Calculated properties

## CsRbGe2F6 [Pm], on the lattice of CsKGe2F6
DFT (PBEsol) results
remark: without LO-TO splitting
highest Γ-point phonon frequency: 543 cm^-1

## NaCdSb [P63/mmc]
DFT (PBEsol) results
remark: without LO-TO splitting
highest Γ-point phonon frequency: 173 cm^-1

## MgYPt₂ [Fm3̄m]
hybrid DFT (HSE06) results
remark: without LO-TO splitting
highest Γ-point phonon frequency: 240 cm^-1

## stannic oxide [I4/m]
SevenNet-0+D3(BJ) (machine-learned potential) results
remark: without LO-TO splitting
highest Γ-point phonon frequency: 649 cm^-1
expt.: SnO2 (rutile (cassiterite), P42/mnm): highest zone-centre phonon = 773 cm⁻¹ (Raman)

## LuIn₂Al [P4/mmm]
vdW-DF2 results
remark: without LO-TO splitting
highest Γ-point phonon frequency: 158 cm^-1

## Zr₄AgAl₃ [Pmmm]
hybrid DFT (HSE06) results
remark: without LO-TO splitting
highest Γ-point phonon frequency: 306 cm^-1

## CuSbS [Pnma]
PET-OMAD-S (machine-learned potential) results
remark: without LO-TO splitting
highest Γ-point phonon frequency: 321 cm^-1

## Rb₂Pt [Fm3̄m]
DFT (LDA) results
remark: without LO-TO splitting
highest Γ-point phonon frequency: 83 cm^-1

## chalcopyrite ZnGeSb₂ [I4̄2d]
PET-OMAD-S (machine-learned potential) results
remark: without LO-TO splitting
highest Γ-point phonon frequency: 221 cm^-1

## Sc3BiSeTe5 [Cm], -2% biaxial strain in the (100) plane
r²SCAN+rVV10 results
remark: without LO-TO splitting
highest Γ-point phonon frequency: 269 cm^-1

## KLiO [F4̄3m], constrained to the LiAgO lattice
DFT (r2SCAN) results
remark: without LO-TO splitting
highest Γ-point phonon frequency: 444 cm^-1

## PbMgSnS3 [P3m1]
MACE-MPA-0 (machine-learned potential) results
remark: without LO-TO splitting
highest Γ-point phonon frequency: 285 cm^-1

## Nb₆VPt [Pm3̄]
PET-OMat-S (machine-learned potential) results
remark: without LO-TO splitting
highest Γ-point phonon frequency: 274 cm^-1

## ZnSm₂Y [P4mm]
PET-OMat-S (machine-learned potential) results
remark: without LO-TO splitting
highest Γ-point phonon frequency: 129 cm^-1

## TiVPd2Si4 [P4/mmm]
PET-OMat-S (machine-learned potential) results
remark: without LO-TO splitting
highest Γ-point phonon frequency: 315 cm^-1

## RaAgSF [P4/nmm]
DFT (PBEsol) results
remark: without LO-TO splitting
highest Γ-point phonon frequency: 278 cm^-1

## Ta₂MoPd [P4/mmm]
PET-MAD-S 1.6 (machine-learned potential) results
remark: without LO-TO splitting
highest Γ-point phonon frequency: 216 cm^-1

## HfZr₃Pt₈ [Immm]
PET-OMAD-S (machine-learned potential) results
remark: without LO-TO splitting
highest Γ-point phonon frequency: 202 cm^-1

## magnesium metasilicate [R3c], at 3 GPa
DFT (r2SCAN) results
remark: without LO-TO splitting
highest Γ-point phonon frequency: 873 cm^-1
expt.: MgSiO3 (R-3) at ambient pressure: highest zone-centre phonon = 802 cm⁻¹ (powder, 293 K, Raman spectroscopy)

## SrIn₅ [P6/mmm], +1.12% shear deformation between [112̄0] and [0001]
PET-MAD-S 1.6 (machine-learned potential) results
remark: without LO-TO splitting
highest Γ-point phonon frequency: 134 cm^-1

## AlIn₂Se₂P₂ [C2/m]
HSE03 results
remark: without LO-TO splitting
highest Γ-point phonon frequency: 337 cm^-1

## Sc₂SiTe [R3̄m], under biaxial strain of +2% in the (101̄0) plane, other dimensions fixed
hybrid DFT (HSE06) results
remark: without LO-TO splitting
highest Γ-point phonon frequency: 307 cm^-1

## SrAg₂Se₂ [P3̄m1], constrained to the SrAg₂S₂ lattice
DFT (PBEsol) results
remark: without LO-TO splitting
highest Γ-point phonon frequency: 192 cm^-1

## NiAuTe [P4/nmm]
DFT (PBEsol) results
remark: without LO-TO splitting
highest Γ-point phonon frequency: 178 cm^-1

## Hf₂CN₄ [P3̄m1]
DFT (PBEsol) results
remark: without LO-TO splitting
highest Γ-point phonon frequency: 2086 cm^-1

## NaAgAl₂S₄ [I4̄], -1% (001) biaxial strain
DFT (PBEsol) results
remark: without LO-TO splitting
highest Γ-point phonon frequency: 438 cm^-1

## ZrNb₃C₄ [Pmmm]
PET-OMat-S (machine-learned potential) results
remark: without LO-TO splitting
highest Γ-point phonon frequency: 625 cm^-1

## Zr₂Ir₃In₂ [R3̄m]
DFT (PBEsol) results
remark: without LO-TO splitting
highest Γ-point phonon frequency: 209 cm^-1

## rhodium monophosphide [P6₃/mmc]
HISS results
remark: without LO-TO splitting
highest Γ-point phonon frequency: 351 cm^-1

## IrGaS [Pmn2₁]
DFT (PBEsol) results
remark: without LO-TO splitting
highest Γ-point phonon frequency: 428 cm^-1

## RbK₂TlBr₄ [P2/m], +2.4% (001) biaxial strain
DFT (PBEsol) results
remark: without LO-TO splitting
highest Γ-point phonon frequency: 123 cm^-1

## In₄N₂PAs [I4̄]
DFT (PBEsol) results
remark: without LO-TO splitting
highest Γ-point phonon frequency: 502 cm^-1